AgZn2InSe4 in I-4 by r2SCAN+rVV10 -> cell volume per atom 24.8 Å^3/atom
LiAu5Si in P4/mmm by r2SCAN, from the Fermi surface -> average Drude plasma frequency 7.00 eV
WB6O12 in R-3, #148 by DFT-r2SCAN -> bulk modulus 40 GPa
Lu5Mo2O12 in C2, temperature: 300 by r2SCAN+U -> Γ_4ph/Γ_total of heat-carrying phonons at 300 K (r2SCAN+U, BTE) 4.5 %, r2SCAN+U BTE phonon MFP at 50% thermal conductivity accumulation at 300 K 41.4 nm
Al2ZnGeN4 in I-42m, #121 by DFT-HSE06 -> κ_ph(300 K) along a from HSE06 Boltzmann transport calculations 83.46 W/m-K, lattice contribution to the thermal conductivity along b at 300 K (Boltzmann transport, HSE06 hybrid functional) 83.46 W/m-K, lattice part of the thermal conductivity parallel to c at 300 K (Boltzmann transport theory, HSE06 hybrid DFT) 75.38 W/m-K, phonon mean free path at which the normalized cumulative κ_L reaches 0.5 (BTE with HSE06, T = 300 K) 331.8 nm, isotropic average of κ_l at 300 K in the absence of isotopic disorder (HSE06 Boltzmann transport calculation) 88.83 W/m-K, relative weight of the four-phonon channel in the scattering of phonons that carry heat, from HSE06-based Boltzmann transport at 300 K 2.5 %
Nb2Hf2Cu3O12 in Pn-3, #201 by Meep, on r2SCAN+U with the gap of HSE06 -> wire-grid polarisation extinction ratio for 193 nm light 31.8 dB, wire-grid polarizer transmittance at 193 nm 27 %
Ta2V3Ge in P63/mmc by r2SCAN with the coupling to phonons -> electronic specific heat coefficient γ calculated with r2SCAN 29.06 mJ/(mol K²)
K2SnSi3O9·H2O in P21/c, (001) surface by DFT-r2SCAN -> valence band maximum below the vacuum level 5.81 eV
Cd3Ag in Pm-3m, #221, (110) surface by DFT-r2SCAN -> workfunction 4.17 eV
HgNbS2 in Pmc21 by r2SCAN+rVV10, with independent particles -> Im(ñ) of the film at 193 nm 2.22, film n at 193 nm 1.85, thickness for OD 3 at 193 nm 48 nm
MgCu2GeO4 in C2/m, #12 by DFT-r2SCAN -> calculated bandgap energy 1.08 eV
SnWO4 in I41/a by DFT-r2SCAN -> cell volume per atom 14.4 Å^3/atom; vs lab value: SnWO4 (Pnna): volume = 13.65 Å³/atom (diffraction)
Al11Ga2NiMg in I4mm, #107 by DFT-r2SCAN -> calculated bandgap energy 0.00 eV
Ti2ScB2N2 in P-6m2, #187 by DFT-r2SCAN -> ρ_calc 4.72 g cm⁻³, ΔE vs. competing phases 48 meV per atom, cohesive energy E_c 6.66 eV atom⁻¹, N(E_F) 0.15 per eV per atom
Ba2Zn2BrF7 in P21/m by HSE06, on the structure from r2SCAN, of the electrons alone, at long wavelengths -> birefringence Δn calculated with HSE06 0.038, n_HSE06 1.609
Os3WSc2 in P63/mmc, #194, (10-11) surface by DFT (LDA) -> specific surface energy 2.84 J/m^2
Cu3GaS4 in P2221 by r2SCAN, for the best-conducting or the mean polarisation -> ħω_p of the lowest plasmon (most conductive polarisation or polarisation average) 1.88 eV
ordered Ge0.3125Si0.6875 in P1, #1 by DFT-r2SCAN -> net magnetization 0.00 Bohr magnetons per atom
Sn2HfCa3N6 in P-3m1, #164 by TASK -> calculated bandgap energy 2.26 eV
TaC in P63/mmc by r2SCAN, from the elastic constants -> v_L (polycrystal) 6.63 km s⁻¹, polycrystalline shear wave velocity v_s 3.92 km s⁻¹, elastic Debye temperature 580 K; vs lab value: TaC (Fm-3m): Debye temperature = 616 K (calorimetric, per gram-atom basis, average or preferred value, low-temperature heat capacity)
IrZrSb in F-43m, #216, carriers: holes by PBEsol, with HSE06's band energies -> hole mobility along the highest-mobility axis (full matrix elements) 160 cm²/Vs, product of the hole mobility and the 3/2 power of the relative DOS effective mass 150 cm²/Vs, hole momentum relaxation time 54 fs, abs(S) at n_h = 10¹⁸ cm⁻³ (same model) 450 μV/K, acoustic scattering fraction of the p-type resistivity ρ_ac/ρ (nearest 5%) 10 %, hole density-of-states effective mass (HSE06 bands) 0.96 m_e
SnCdAsP in I212121, #24 by r2SCAN+rVV10 -> modulus of rigidity (G) 28 GPa, Young's modulus 73 GPa
SiPF7 in P213, #198, (210) surface by DFT-r2SCAN -> valence band maximum below the vacuum level 8.07 eV
CoBaN in Cmcm, #63 by DFT-r2SCAN -> net magnetization 0.00 Bohr magnetons per atom